1. HfZr2VN4 (P3m1, no. 156): PBEsol bulk resistivity at room temperature 63.8 μΩ·cm
2. ZrMoCN (P-6, no. 174): MACE-MPA-0 (machine-learned potential) frequency of the lowest Γ-point optical mode (negative values denote imaginary frequencies) -38.19 cm-1
3. Au2AgCoIn2 (C2, no. 5): MACE-MPA-0 (machine-learned potential) (remark: not the ground state) ΔE_f 0.08 eV atom⁻¹
4. Rh2Ni (Immm): r2SCAN (remark: without LO-TO splitting) maximum zone-center phonon frequency (no LO-TO splitting) 228 cm-1
5. Bi2InO4F (C2/m, no. 12): HSE06+BSE BSE refractive index at 589 nm 2.517
6. ordered Mg0.5Zn0.5Se (Pmn21, no. 31), at the lattice parameters of MgCdSe2: PBEsol (remark: without LO-TO splitting) maximum zone-center phonon frequency (no LO-TO splitting) 249 cm-1
7. TaZrC2 (Pmmn, no. 59): LDA average volume per atom 11.5 Å³ per atom
8. B2Al4N3As3 (P3m1, no. 156): PBEsol density of states N(E) averaged over approximately E_F ± 0.4 eV 0.187 states/eV per atom
9. NaCl-type calcium telluride, (110) in-plane biaxial strain of +1.5%: MACE-MPA-0+D3(BJ) (machine-learned potential) average volume per atom 31.8 Å³ per atom; vs experiment: unstrained CaTe (Fm-3m): volume = 31.93 Å³/atom (diffraction)
10. Au3AgZn4 (R-3m, no. 166), at 20 GPa: r²SCAN+SOC density of states N(E) averaged over approximately E_F ± 0.2 eV 0.217 states/eV per atom
11. K2Ag2TiS4 (C222, no. 21): LDA hole effective mass m_h* harmonically averaged over directions 0.745 m_0
12. Th2N2ClF (R3m): PBEsol mean electronic dielectric constant ε_∞ 5.258, static refractive index n(0) averaged over directions 2.293, refractive index difference n_e − n_o -0.252
13. K2SnSTe2 (P3m1, no. 156): PET-MAD-S 1.6 (machine-learned potential) ΔE_f -0.73 eV atom⁻¹
14. TaW2MoCo2 (Fmm2, no. 42): r²SCAN+rVV10 density of states N(E) averaged over approximately E_F ± 0.2 eV 0.819 states/eV per atom
15. TiIrCu (I4mm, no. 107), at the lattice parameters of TiNiCu: r²SCAN+rVV10 calculated band-gap energy 0.00 eV
16. LiRhSSe (R3m): LDA hole effective mass m_h* harmonically averaged over directions 1.386 m_0
17. AlGa2NAs2 (Imm2, no. 44), +1.5% uniaxial deformation along [100]: PBEsol (remark: without LO-TO splitting) maximum zone-center phonon frequency (no LO-TO splitting) 453 cm-1
18. K4HClBr2 (P2/m), +0.75% biaxial strain in the (001) plane: PBEsol (remark: without LO-TO splitting) maximum zone-center phonon frequency (no LO-TO splitting) 465 cm-1
19. Sr3ZnGa3Si2 (P-62m, no. 189): MACE-MPA-0 (machine-learned potential) bulk modulus B 41 GPa
20. RbNaMg2P2 (P4mm): WC (remark: doubtful: it includes the strain energy of another functional's geometry) ΔE_f -0.62 eV atom⁻¹
21. ordered Cd0.6Zn0.4S0.8Se0.2 (R3m, no. 160), under uniaxial strain of -1.5% in the [11-20] direction, other dimensions fixed: PBE0+SOC calculated band-gap energy 2.27 eV
22. Cu2Al (P-3m1): PET-OMAD-S (machine-learned potential) average volume per atom 12.3 Å³ per atom
23. SrNb2Se6 (C2/m, no. 12): AM05 (remark: doubtful: it includes the strain energy of another functional's geometry) ΔE_f -0.88 eV atom⁻¹
24. Sr2CaSbBr3 (P4/mmm, no. 123): PBEsol average volume per atom 34.9 Å³ per atom